First-principles data

Q: What does r2SCAN+rVV10 give for Nb2Te6I in P21/c?
A: The atomic volume is 31.2 A^3/atom.

Q: What does r²SCAN give for Al3BS6 in Cm?
A: The atomic volume is 18.2 A^3/atom.

Q: What does r²SCAN give for Tb2RuPt in Fm-3m?
A: The atomic volume is 20.3 A^3/atom.

Q: What does vdW-DF3-opt2 give for InSi2SCl in P3m1?
A: The atomic volume is 24.6 A^3/atom.

Q: What does r2SCAN+rVV10 give for CsBrF2 in C2/m?
A: The atomic volume is 22.7 A^3/atom.

As measured, Cd3PCl3 (P-3m1) has a volume of 25.71 Å³/atom (diffraction).
Q: What does r2SCAN+rVV10 give for Cd3PCl3 in P-3m1?
A: The atomic volume is 25.6 A^3/atom.

Task: estimate the r2SCAN+rVV10 result for Ba2ZnSi3 in P-6m2.
Answer: atomic volume 25.8 A^3/atom

Q: What does r²SCAN give for α-NaAsF6?
A: The atomic volume is 13.6 A^3/atom.

Task: estimate the r²SCAN result for LaMg2As2 in P-3m1.
Answer: atomic volume 24.1 A^3/atom

In the lab, NbCoSn (F-43m) shows a volume of 17.53 Å³/atom (diffraction).
Task: estimate the r²SCAN result for half-Heusler NbCoSn.
Answer: atomic volume 17.4 A^3/atom

Q: What does r2SCAN+rVV10 give for RbKNa in Imma?
A: The atomic volume is 67.0 A^3/atom.

Task: estimate the r2SCAN+rVV10 result for KTe3 in C2/m.
Answer: atomic volume 40.7 A^3/atom

Q: What does r²SCAN give for Rb2ScOF3 in Immm?
A: The atomic volume is 17.2 A^3/atom.

Q: What does r²SCAN give for BaMg3In2 in P6/mmm?
A: The atomic volume is 28.7 A^3/atom.

Q: What does r²SCAN give for ScPtP in Pnma?
A: The atomic volume is 15.8 A^3/atom.

Task: estimate the r²SCAN result for Na2TlBiSe4 in R-3m.
Answer: atomic volume 26.1 A^3/atom